Simulation summary

1. BaSrTiPbO6 (Cm): MACE-MPA-0 (machine-learned potential) energy of formation -2.5 eV/atom
2. ordered Zr0.5Ti0.5Si (Pmn2_1): PET-OMat-S (machine-learned potential) energy of formation -0.8 eV/atom
3. MgCd5S3Te3 (Pm): GGA-PBE energy of formation -0.6 eV/atom
4. MgZn2O3 (Imm2): r2SCAN meta-GGA energy of formation -2.0 eV/atom
5. ZrSnSe4 (P2/m), 2D slab, 1L: optB88-vdW energy of formation -0.7 eV/atom
6. Ti3CoPd2Ge3 (Amm2): r2SCAN meta-GGA energy of formation -0.6 eV/atom
7. Y4SbAsS3 (P-6m2): GGA-PBE energy of formation -1.6 eV/atom
8. HfTaSi2 (R-3m): GGA-PBE (remark: doubtful: it includes the strain energy of another functional's geometry) energy of formation -0.3 eV/atom
9. YPb3 (Pm-3m): GGA-PBE energy of formation -0.3 eV/atom; vs lab value: formation enthalpy -112.1 kJ/mol, or -0.2905 eV/atom (direct isoperibol calorimetry)
10. Na2LiGa3S3Se3 (P31m): MACE-MPA-0 (machine-learned potential) energy of formation -0.8 eV/atom
11. S-phase MgCuAl2: GGA-PBEsol energy of formation -0.2 eV/atom; vs lab value: formation enthalpy -63.22 kJ/mol
12. YLu3O6 (R3): LAK (remark: doubtful: it includes the strain energy of another functional's geometry) energy of formation -3.8 eV/atom
13. W2MoSi6 (C222): DFT-LDA (remark: doubtful: it includes the strain energy of another functional's geometry) energy of formation -0.4 eV/atom
14. RuCuAl4 (I422): rev-vdW-DF2 (remark: doubtful: it includes the strain energy of another functional's geometry) energy of formation -0.3 eV/atom
15. willemite-II trisilicon tetranitride: WC (remark: doubtful: it includes the strain energy of another functional's geometry) energy of formation -1.1 eV/atom; vs lab value: Si3N4 (P63): formation enthalpy -828 kJ/mol (powder, 298.15 K, fluorine combustion calorimetry)
16. HfZrTaS6 (Cm), 2D slab, 1L: PBE+D3(BJ) energy of formation -1.4 eV/atom
17. TaNbO5 (Pmn2_1): GGA-PBE (remark: doubtful: it includes the strain energy of another functional's geometry) energy of formation -2.7 eV/atom
18. orthorhombic PdS2 (Pbca): r2SCAN meta-GGA (remark: doubtful: it includes the strain energy of another functional's geometry) energy of formation -0.4 eV/atom; vs lab value: formation enthalpy -19.4 kcal/mol (298 K)
19. L12 AgAu3: DFT-LDA (remark: doubtful: it includes the strain energy of another functional's geometry) energy of formation 0.0 eV/atom
20. CuPt-ordered In2AsSb (R3m): PBE+D3(BJ) (remark: doubtful: it includes the strain energy of another functional's geometry) energy of formation -0.1 eV/atom
21. Au2AlSn (P-6m2): DFT-LDA (remark: doubtful: it includes the strain energy of another functional's geometry) energy of formation -0.3 eV/atom
22. Ga2AlN2P (Cm): r2SCAN meta-GGA energy of formation -0.6 eV/atom
23. MnNiSe2 (R3m), 2D slab, 1L: SevenNet-l3i5 (machine-learned potential) (remark: doubtful: it includes the strain energy of another functional's geometry) energy of formation -0.2 eV/atom
24. Si2CGe (Pmn2_1): GGA-PBE (remark: doubtful: it includes the strain energy of another functional's geometry) energy of formation 0.3 eV/atom